Computed values

PET-OMAD-S (machine-learned potential) predicts that YNbSi4 (Amm2) (remark: without LO-TO splitting) has an ω_max(Γ) of 445 cm^-1.

DFT (PBEsol) predicts that the (010) facet of tantalum pentoxide (Pmmn) (film 6.5 angstroms in thickness) has a VBM depth below vacuum of 5.64 eV.

optB88-vdW gives a sheet of TaSe2 (P63/mmc) (3 layers) a mean density of states in a window of roughly ±0.2 eV centred on E_F of 0.830 states/eV per atom.

DFT (PBE) predicts that the (010) facet of CoNiGeSi (Pmn21) (film 5.3 angstroms in thickness) has a mean density of states in a window of roughly ±0.2 eV centred on E_F of 0.984 states/eV per atom.

PBE0@PBE predicts that the (001) facet of moganite (silica) (film 10.3 angstroms in thickness) has a calculated E_g of 4.74 eV. When bulk SiO2 (phase not stated) is measured, the band gap is 9.0 eV (indirect).

r2SCAN meta-GGA predicts that CoCu2 (I4/mmm) (remark: doubtful: it includes the strain energy of another functional's geometry) has a formation energy per atom of 0.12 eV atom⁻¹.

MEAM (force field) gives the (11-20) facet of CoNi (R-3m) (film 6.1 angstroms in thickness) a surface formation energy of 2.02 J/m².

DFT (PBEsol) predicts that YScNb2O8 (P2) has a highest Γ-point phonon frequency of the simulation cell of 798.6 cm^-1.

DFT (PBE) predicts that the (110) surface of 3C-SiC (F-43m) (10.8 Å film, hydrogen-capped) has an EA of 3.29 eV.

PBE+D3(BJ) gives a neutral Te-on-Cd antisite in a sheet of PbCdTe2 (36-atom cell) (remark: doubtful) an E_vac − E_F of 2.34 eV.

DFT (PBEsol) gives F substituting for N in Ti2CN (R-3m) (1 in 7) a mean density of states in a window of roughly ±0.4 eV centred on E_F of 0.327 states/eV per atom.

DFT (PBEsol) gives the (11-20) surface of SnSi5 (P3m1) (7.9 Å film, hydrogen-capped) a calculated smallest direct gap of 1.085 eV.

DFT (PBEsol) gives the (100) facet of Hf6CN5 (C2/m) (film 6.8 angstroms in thickness) an E_vac − E_F of 2.31 eV.

rev-vdW-DF2 gives ordered Ta0.5Nb0.5N (P-6) a mean density of states in a window of roughly ±0.4 eV centred on E_F of 0.120 states/eV per atom.

MACE-MPA-0+D3(BJ) (machine-learned potential) gives ScInAlN3 (P21/m) a volume of 10.7 Å3/atom.

DFT (PBE) predicts that the neutral point defect Te_{Bi} (site 1 of 3) in a sheet of Bi3SbTe6 (20-atom supercell, referenced to the pure elements) (remark: doubtful: it includes the strain energy of another functional's geometry) has a ΔE_f of 1.22 eV.

r2SCAN meta-GGA predicts that the (001) facet of cubic cobalt diselenide (film 11.7 angstroms in thickness) (remark: doubtful) has an E_vac − E_F of 4.72 eV.

r2SCAN+D3(BJ) gives the point defect O_{P} in PtPBr (P3m1) (1/9 substitution) a mean density of states in a window of roughly ±0.4 eV centred on E_F of 0.158 states/eV per atom.

DFT-LDA predicts that CuPt-ordered InAs0.5Sb0.5 has a calculated E_g of 0.00 eV. In the lab, InAs0.5Sb0.5 (alloy, zinc blende, F-43m) shows a band gap of 0.11 eV (film, 5 K, magneto-infrared transmission).

HSE06 hybrid DFT predicts that Li4MnFe3As4O16 (Pm) (remark: not the ground state) has a calculated E_g of 2.44 eV.

optB86b-vdW gives the point defect In_{Si} (site 3 of 3) in ordered Sn0.25Si0.25Ge0.5 (P3m1) (1/9 substitution) (remark: doubtful) a net μ_spin per cell of 0.001 Bohr magnetons and a maximum atom-resolved spin moment of 0.000 Bohr magnetons.

DFT (PBEsol) gives the neutral point defect Zn_{Cd} in ordered Cd0.25Zn0.75O (P3m1) (32 atoms per supercell) an average nearest-neighbor outward relaxation at the defect site of -0.169 Å and a maximum host-atom displacement of 0.232 Å.

DFT (PBE) gives Ga3PAsSb (Cm) a minimum atomic pair distance r_min of 2.391 Å.

DFT (PBEsol) gives Hf2ZrN4 (Fd-3m) a density of 9.141 g/cm³, a ⟨d_NN⟩ of 2.113 Å, a lattice parameter a of 9.015 Å, a mean interatomic distance between hafnium and its 4 nearest neighbouring atoms of 2.179 Å and a mean interatomic distance between zirconium and its 4 nearest neighbouring atoms of 2.087 Å.

MS2 predicts that the (11-20) facet of SrGa2H2 (P-3m1) (film 8.9 angstroms in thickness) (remark: doubtful: it includes the strain energy of another functional's geometry) has a surface formation energy of 1.08 J/m².

r2SCAN meta-GGA gives the (110) facet of Heusler Ru2FeSn (film 4.3 angstroms in thickness) (remark: doubtful: it includes the strain energy of another functional's geometry) a surface formation energy of 1.96 J/m².

DFT (PBEsol) predicts that the (010) facet of beta-tungsten diphosphide (film 22.3 angstroms in thickness) has an E_vac − E_F of 4.95 eV.

DFT (PBEsol) gives rock-salt aluminum arsenide (Fm-3m) a lattice parameter a of 5.252 Å.

DFT (PBE) gives the neutral point defect Vac_{Li} (next to 4 Li and 4 Sb) in beta-lithium antimonide (Li-rich limit, 32-atom supercell) a ΔE_f of 1.04 eV.

DFT (PBEsol) predicts that the (100) surface of SnSi3 (P2/m) (5.7 Å film, hydrogen-capped) has an E_surf with the bulk solid and H2 molecules as reference states of 0.240 J/m².

DFT (PBE) predicts that Cd2Ca2AsPCl2 (Pmm2) has a CdCaAsCl–CdCaPCl mixing energy (P-6m2 endmembers as reference) of -0.023 meV atom⁻¹.

DFT (PBEsol) gives Sc2O3 (Pbcn) an electron effective mass of 1.39 m0.